First-principles data

DFT-PBEsol predicts that M'-LuTaO4 has an atomic volume of 11.7 Å³/atom. Measurements on it find a volume of 11.92 Å³/atom (diffraction).
SevenNet-0 (machine-learned potential) predicts that Ag2CdVTe4 [I-42m] (-1.5% uniaxial strain along [001]) has an atomic volume of 32.6 Å³/atom.